Simulation summary

formula & symmetry & case & theory & remark & maximum zone-center phonon frequency (no LO-TO splitting) [cm^-1] & measured \\
\hline
orthorhombic AlGa2InAs4 & Pmm2 & (001) plane strained biaxially by +1.6% & r²SCAN & without LO-TO splitting & 362 & - \\
orthorhombic Pt3Ru & Pmmm & - & GGA-PBEsol & without LO-TO splitting & 207 & - \\
tetragonal AlCd2AgTe4 & I-42m & - & LDA & without LO-TO splitting & 308 & - \\
tetragonal Pt4Ti3 & I4/mmm & - & PET-OMat-S (machine-learned potential) & without LO-TO splitting & 261 & - \\
stannite-type SnCdCu2Te4 & - & uniaxial [100] strain of +2.25%, laterally clamped & PET-MAD-S 1.6 (machine-learned potential) & without LO-TO splitting & 176 & unstrained SnCdCu2Te4 (I-42m): highest zone-centre phonon = 196 cm⁻¹ (powder, Raman) \\
orthorhombic Pt3TaSc2 & Immm & - & GGA-PBEsol & without LO-TO splitting & 229 & - \\
monoclinic ZrAg2KCsS4 & P2 & +2.4% equibiaxial strain in (010), other strain components zero & r²SCAN & without LO-TO splitting & 367 & - \\
orthorhombic InB4P4Sb & Imm2 & - & PET-OMAD-S (machine-learned potential) & without LO-TO splitting & 719 & - \\
tetragonal AlZn2Ta & P4/mmm & - & GGA-PBEsol & without LO-TO splitting & 328 & - \\
hexagonal Ni2Y2Te & P-6m2 & (0001) plane strained biaxially by -2% & r²SCAN & without LO-TO splitting & 272 & - \\
orthorhombic ordered In0.75Ga0.25As & Pmm2 & - & r²SCAN & without LO-TO splitting & 245 & - \\
orthorhombic AuLuSrS3 & Cmcm & - & MACE-MPA-0 (machine-learned potential) & without LO-TO splitting & 311 & - \\